Computed values

MgMnTe2 [R-3m] was studied in DFT-r2SCAN, where its volume equals 25.7 Å^3/atom. Within DFT-r2SCAN, In5P3S3 [Cm] is found to have a volume of 26.5 Å^3/atom. Within r2SCAN+U, Zn2CoSiO5 [C2/m] is found to have a volume of 11.7 Å^3/atom. HoNi2B [Pnma] was studied in r2SCAN+rVV10, where its volume equals 12.4 Å^3/atom. Within r2SCAN+rVV10, NaPrTe2 [Fd-3m] is found to have a volume of 33.3 Å^3/atom. As measured, it has a volume of 33.19 Å³/atom (diffraction). Ba4PdO6 [R-3c] was studied in DFT-r2SCAN, where its volume equals 17.4 Å^3/atom. ErCo2Si2 [I4/mmm] was studied in DFT-r2SCAN, where its volume equals 14.2 Å^3/atom. Measurements on ErCo2Si2 (I4/mmm) find a volume of 14.56 Å³/atom (295 K, diffraction). Within DFT-r2SCAN, monazite lanthanum phosphate is found to have a volume of 12.9 Å^3/atom. Experiment gives it a volume of 12.79 Å³/atom (diffraction). Within DFT-r2SCAN, MnCoSn4 [I4/m] is found to have a volume of 20.2 Å^3/atom. Within DFT-r2SCAN, Mg4TiN4 [Cmcm] is found to have a volume of 12.2 Å^3/atom. Within DFT-r2SCAN, ordered Sr0.75Ca0.25O [Pm-3m] is found to have a volume of 16.4 Å^3/atom. Within DFT-HSE06, Ga2AlN3 [Imm2] is found to have a volume of 11.0 Å^3/atom. Within DFT-r2SCAN, Ag2HgO2 [P4_32_12] is found to have a volume of 16.2 Å^3/atom. Measurements on Ag2HgO2 (P43212) find a volume of 16.05 Å³/atom (diffraction). AgCrSe2 [R3m] was studied in DFT-r2SCAN, where its volume equals 21.2 Å^3/atom. In the lab, it shows a volume of 20.66 Å³/atom (4 K, diffraction). Within DFT-r2SCAN, LiHg3 [P6_3/mmc] is found to have a volume of 21.5 Å^3/atom. Within DFT-r2SCAN, BeSiAsP [I2_12_12_1] is found to have a volume of 17.8 Å^3/atom. Within DFT-r2SCAN, Cu2MgSiTe4 [I-42m] is found to have a volume of 27.8 Å^3/atom. Within r2SCAN+rVV10, Zr4N [Cmce] is found to have a volume of 19.4 Å^3/atom. Within r2SCAN+U+rVV10, PbCu2O2 [C2/c] is found to have a volume of 14.7 Å^3/atom. Measurements on it find a volume of 15.08 Å³/atom (diffraction). Mn2CoPb3 [Cmmm] was studied in DFT-r2SCAN, where its volume equals 22.0 Å^3/atom. ZrAl3-type MnPd3 was studied in DFT-r2SCAN, where its volume equals 14.9 Å^3/atom. In the lab, it shows a volume of 14.83 Å³/atom (diffraction). Within r2SCAN+rVV10, scandium disilicate [P2_1/c] is found to have a volume of 11.3 Å^3/atom. Measurements on Sc2Si2O7 (C2/m) find a volume of 11.47 Å³/atom (diffraction). Within r2SCAN+U, ε-FeO(OH) [Pmn21] is found to have a volume of 8.3 Å^3/atom. In experiments on FeO(OH) (Pmn21), the volume is 8.19 Å³/atom (diffraction). Cd3Nb2O8 [Cmce] was studied in DFT-HSE06, where its volume equals 14.6 Å^3/atom.